Simulation summary

- (001)-oriented Ag₂Ni₃Sn₂ surface (space group C2/m, no. 12), 10.0 Å film: DFT (PBEsol) electron work function 4.34 eV
- (010)-oriented ordered In₀.₅Al₀.₅P surface (space group Pmc2₁, no. 26), 6.9 Å film: DFT (PBEsol) average nearest-neighbour interatomic distance 2.413 Å, film thickness (nucleus to nucleus) 4.963 Å, shortest interatomic distance d_min 2.389 Å
- LiAuI₄ (space group P2₁/c, no. 14), two-dimensional structure, 1 layer: PBEsol+D3 electron affinity 5.21 eV
- FeB-type MnB (space group Pnma), (001) surface, 6.1 Å film: MACE-MPA-0 (machine-learned potential) E_surf 2.98 J/m²
- PbRe2O6 (space group R-3m): DFT (PBE) lattice parameter along the a axis 10.61 Å, c-axis length 11.31 Å [experiment: a = 10.37, c = 11.118 Å (rhombohedral phase I, 300 K, hexagonal setting, powder XRD)]
- PbSi₄C₅ (space group R3m, no. 160), Vac_Si⁰ defect (site 2 of 4), 30-atom cell, from the pure elements: vdW-DF-C09 (remark: doubtful: it includes the strain energy of another functional's geometry) defect formation energy 7.10 eV
- ordered PdGe₀.₂₅Si₀.₇₅ (space group Pm, no. 6): PET-MAD-S 1.6 (machine-learned potential) shear modulus (VRH average) 60.37 GPa, modulus of elasticity (Hill average) 158.3 GPa, max. Γ phonon freq. (computed cell) 356.8 cm^-1, VRH Poisson's ratio 0.311, longitudinal wave speed cL in a polycrystal 5.245 km/s, S-wave velocity of the polycrystalline material 2.746 km/s
- ordered Hf₀.₅Zr₀.₅C (space group R3̄m, no. 166): PBE+rVV10L electronic DOS in a window of about ±0.4 eV centered on the Fermi energy 0.153 states/eV per atom
- (100)-oriented TiMoGe₂Si₂ surface (space group C2, no. 5), 4.2 Å film: DFT (PBEsol) electronic DOS in a window of about ±0.2 eV centered on the Fermi energy 0.491 states/eV per atom
- Ga₆N₃AsP₂ (space group P31m, no. 157): r2SCAN meta-GGA electronic DOS in a window of about ±0.4 eV centered on the Fermi energy 0.071 states/eV per atom
- SnO2, (001) film, about 8 Å thick, with Ge for the outermost Sn: DFT (PBE) electron affinity 6.86 eV
- Cs₂TeSe₂ (space group Cmc2₁, no. 36): revPBE (remark: doubtful: it includes the strain energy of another functional's geometry) mixing enthalpy with respect to Cc Cs₂Te₃ and Cc Cs₂Se₃ -39.98 meV/atom
- (100)-oriented Li₂AgAlN₂ surface (space group Pmn2₁, no. 31), 8.0 Å film: DFT-LDA (remark: doubtful: the cells may differ in a second way, such as a distortion that only some of them made, so their differences needn't come from the stated change) electron affinity 2.49 eV
- Mo, (111)-oriented film, about 8 Å thick: DFT (PBEsol) electron work function 4.11 eV
- Y₂ScAl₅N₈ (space group P1, no. 1): DFT (PBEsol) conduction-band effective mass 0.39 m_e
- CaCdGeP₂ (space group P6₃mc, no. 186), Au_Cd defect, 1 in 6: PBE+D3 (remark: doubtful) total spin moment ms of the cell 0.000 μB, maximum local spin moment 0.000 μB
- ordered GaP₀.₂₅Sb₀.₇₅ (space group Cm, no. 8): PBEsol+D3(BJ) (remark: doubtful: it includes the strain energy of another functional's geometry) E_form -0.11 eV atom⁻¹
- MgCd₂C₃N₆ (space group C2/m, no. 12): DFT (PBEsol) one-third of the trace of the high-frequency dielectric tensor 4.231, mean long-wavelength refractive index 2.057
- (110)-oriented zinc-blende AlAs surface, 12.2 Å film: LAK (remark: doubtful: it includes the strain energy of another functional's geometry) E_surf 0.89 J/m²
- (001)-oriented tetragonal BaWO₄ surface, 12.9 Å film: rSCAN (remark: doubtful: it includes the strain energy of another functional's geometry) E_surf 0.44 J/m²
- ScGa₂In₃N₆ (space group C2/m, no. 12): PET-OMAD-S+D3(BJ) (machine-learned potential) bulk modulus 208 GPa
- (112̄0)-oriented Ga₂Al₂P₃As surface (space group R3m, no. 160), 3.9 Å film: DFT (PBE) IP 5.72 eV
- ScNiSi (space group Pnma, no. 62), Hf_Sc defect, 12.5% Hf: DFT (PBE) lattice parameter along the a axis 6.429 Å, lattice parameter b 4.008 Å, c-axis length 6.960 Å, average nearest-neighbor distance at the 16-coordinate dopant site 2.985 Å, volumetric strain based on volume per atom -0.233 %
- (100)-oriented Hf₄PtCd surface (space group C2/m, no. 12), 16.9 Å film: DFT (PBEsol) electronic DOS in a window of about ±0.2 eV centered on the Fermi energy 1.092 states/eV per atom
- pyrite-type PtSb2 (space group Pa-3), Au substituting for Pt, 1 in 8: r2SCAN meta-GGA substitutional energy 1.52 eV
- B₂PN (space group Cm, no. 8): DFT (PBE) hole eff. mass (directional harmonic avg.) 0.491 m_e, mixing enthalpy with respect to P63mc BN and P63mc BP 393.0 meV/atom
- WSeTe (space group P6₃mc, no. 186), two-dimensional structure, 3 layers: HSE06 hybrid DFT calculated band gap Eg 0.60 eV
- (110)-oriented zinc-blende InP surface, 12.6 Å film: DFT-LDA electron affinity 4.52 eV [experiment: electron affinity = 4.4 eV ((110) face, derived from the photoelectric threshold)]
- WTiSi₂ (space group P6̄m2, no. 187), Ga_Si defect, 5.56% Ga: DFT (PBE) electronic DOS in a window of about ±0.4 eV centered on the Fermi energy 0.527 states/eV per atom
- Zr5CN4 (space group R-3m): DFT-LDA electronic DOS in a window of about ±0.4 eV centered on the Fermi energy 0.282 states/eV per atom
- Sb₂Se₂Te (space group R3̄m, no. 166), two-dimensional structure, 1 layer: HSE03 IP 5.68 eV
- MoSeTe (space group P-3m1), sheet, 4 layers: PBE+D3(BJ) electron affinity 3.68 eV